Calculated properties

Sn₂ZnCdSb₄ (I4̄, no. 82); HSE06 hybrid DFT; calculated lowest direct bandgap 0.36 eV
monoclinic scandium oxyfluoride (P2₁/c, no. 14); HSE06 hybrid DFT; calculated lowest direct bandgap 6.55 eV
K2CdO2 (Pbcn); HSE06 hybrid DFT; calculated lowest direct bandgap 2.75 eV; mass density 3.83 g/cm³; energy relative to the most stable decomposition products -24 meV per atom
Hf3TiO8 (P-1); HSE06 hybrid DFT; calculated lowest direct bandgap 4.66 eV; calculated band-gap energy (incl. SOC) 4.59 eV
SnHgAg₂TeS₃ (Cm, no. 8); HSEsol; calculated lowest direct bandgap 0.61 eV; mass density 6.12 g/cm³; energy relative to the most stable decomposition products 29 meV per atom
ordered In₀.₅Al₀.₅N (Pna2₁, no. 33); HSE06 hybrid DFT; calculated lowest direct bandgap 2.78 eV; vs measured: In0.5Al0.5N (alloy, wurtzite, P63mc): optical gap 2.56 eV (film, sputtered on sapphire, degenerate n-type 10^20-10^21 cm-3, Burstein-Moss shifted)
Zr₃GeO₈ (I4̄2m, no. 121); HSE06 hybrid DFT; calculated lowest direct bandgap 5.93 eV; calculated band-gap energy (incl. SOC) 5.72 eV
Ga₃In₂La₃O₁₂ (Ia3̄d, no. 230); HSE06 hybrid DFT; calculated lowest direct bandgap 4.57 eV; calculated band-gap energy (incl. SOC) 4.56 eV; mass density 6.41 g/cm³; energy relative to the most stable decomposition products -34 meV per atom
SnHfO₄ (P2/c, no. 13); r2SCAN+U; calculated lowest direct bandgap 4.19 eV
BeHg₃Te₄ (I4̄2m, no. 121); HSE06 hybrid DFT; calculated lowest direct bandgap 0.79 eV
SnTi₂O₆ (Pnnm, no. 58); r2SCANh; calculated lowest direct bandgap 3.20 eV; calculated band-gap energy (incl. SOC) 3.21 eV; mass density 5.27 g/cm³; energy relative to the most stable decomposition products 28 meV per atom
Hg2TeO5 (Pna21); HSE06 hybrid DFT; calculated lowest direct bandgap 1.86 eV
SnPb₂SrTe₄ (P4/mmm, no. 123); HSE06 hybrid DFT; calculated lowest direct bandgap 1.20 eV
hafnium carbodiimide (Pbcn, no. 60); HSE06 hybrid DFT; calculated lowest direct bandgap 3.85 eV
AlScMgO₄ (R3m, no. 160); HSE06 hybrid DFT; calculated lowest direct bandgap 6.13 eV; mass density 3.54 g/cm³; energy relative to the most stable decomposition products 53 meV per atom
BiAlSeCl4 (I-4); HSE06 hybrid DFT; calculated lowest direct bandgap 3.43 eV
InSrBaSbO₆ (F4̄3m, no. 216); HSE06 hybrid DFT; calculated lowest direct bandgap 2.87 eV
chalcopyrite AGS (I4̄2d, no. 122); HSEsol; calculated lowest direct bandgap 2.19 eV; calculated band-gap energy (incl. SOC) 2.18 eV; mass density 4.79 g/cm³; energy relative to the most stable decomposition products -89 meV per atom; vs measured: band gap 2.73 eV, band gap 2.69 eV (chalcopyrite, 300 K, direct), density 4.72 g/cm³ (chalcopyrite, X-ray)
N-niobia; HSE06 hybrid DFT; calculated lowest direct bandgap 3.49 eV; vs measured: Nb2O5 (orthorhombic T-phase, Pbam): band gap 3.42 eV (powder, UV-vis spectroscopy)
Ba₆Ga₂O₁₀ (I4/m, no. 87); HSE06 hybrid DFT; calculated lowest direct bandgap 4.30 eV; calculated band-gap energy (incl. SOC) 4.19 eV
NiZn₂SeO₆ (R3, no. 146); r2SCAN+U; calculated lowest direct bandgap 1.33 eV; calculated band-gap energy (incl. SOC) 1.33 eV
AgSmSe₂ (P4̄2₁m, no. 113); HSE06 hybrid DFT (remark: 4f levels left out); calculated lowest direct bandgap 1.81 eV
Al₂Nd₄O₉ (P2₁/c, no. 14); HSE06 hybrid DFT (remark: 4f levels left out); calculated lowest direct bandgap 5.60 eV; calculated band-gap energy (incl. SOC) 5.59 eV
Zn2TeS (I-42d); HSE06 hybrid DFT; calculated lowest direct bandgap 2.58 eV